Formula & Symmetry & Case & Theory & Remark & Result & measured \\
\hline
RbLiCdO2 & No. 12 & +2% (001) biaxial strain & r²SCAN & - & longest Li bond length in the first coordination shell 2.088 Å; out-of-plane strain normal to (001) -1.645 % & - \\
InGa2AsSb2 & No. 156 & - & HISS & - & near-Fermi-level density of states (DOS, window half-width ≈ 0.2 eV) 0.026 states/eV per atom & - \\
bismuth sulfoiodide & No. 11 & - & MACE-MPA-0+D3(BJ) (machine-learned potential) & doubtful: it relaxed to a cell whose proportions differ from the given one's by over 8% & lowest ω_opt(Γ) (< 0 if imaginary) 42.85 cm^-1 & - \\
Pb2SSe & I41/amd & - & HSE & - & calculated band gap 0.80 eV & PbS0.5Se0.5 (alloy, Fm-3m): band gap 0.33 eV (300 K) \\